r2SCAN+rVV10 gives a random alloy of Sn0.111Hf0.889Se2 (space group P-3m1) an atomic volume of 25.5 Å³ per atom. r2SCAN predicts that SnAgLa3S7 (space group No. 173) has an atomic volume of 24.0 Å³ per atom. r2SCAN+U gives VSnO4 (space group No. 65) an atomic volume of 10.9 Å³ per atom. r2SCAN predicts that cubic HfSrO3 has an atomic volume of 14.0 Å³ per atom. r2SCAN predicts that a random solid solution of CuTiCoS4 (space group No. 227) has an atomic volume of 16.4 Å³ per atom. r2SCAN predicts that a random alloy of Sc0.5Mn0.5B2 (space group P6/mmm) has an atomic volume of 9.1 Å³ per atom. r2SCAN+U predicts that a random solid solution of LaPd0.25Ti0.75O3 (space group No. 62) (remark: The cell didn't keep the structure that is given, since its atoms moved up to 1.2 Å from their sites, so its values are those of a distorted form) has an atomic volume of 13.1 Å³ per atom. r2SCAN+U predicts that a random solid solution of CaSn0.25V0.75O3 (space group No. 62) has an atomic volume of 11.2 Å³ per atom. r2SCAN+rVV10 gives C4H8CaO10P2 (space group No. 13) an atomic volume of 9.8 Å³ per atom. As measured, it has a volume of 10.13 Å³/atom (85 K, diffraction). r2SCAN+rVV10 predicts that ScTlP2S7 (space group No. 5) has an atomic volume of 24.0 Å³ per atom. r2SCAN predicts that tetragonal beta-Bi2O3 has an atomic volume of 17.4 Å³ per atom. Measurements on Bi2O3 (P-421c) find a volume of 16.91 Å³/atom (diffraction). r2SCAN+rVV10 predicts that V2Se9 (space group C2/c) has an atomic volume of 24.6 Å³ per atom. r2SCAN predicts that breyite (CaSiO3) has an atomic volume of 12.5 Å³ per atom. When it is measured, the volume is 12.18 Å³/atom (diffraction). r2SCAN gives orthorhombic perovskite InBiO3 (space group No. 33) an atomic volume of 14.2 Å³ per atom. When it is measured, the volume is 13.99 Å³/atom (diffraction). r2SCAN+U gives double perovskite MoNiSr2O6 (space group No. 87) an atomic volume of 12.2 Å³ per atom. Experiment gives it a volume of 12.16 Å³/atom (diffraction). r2SCAN+U predicts that CoTi2O10P2 (space group No. 14) has an atomic volume of 11.6 Å³ per atom.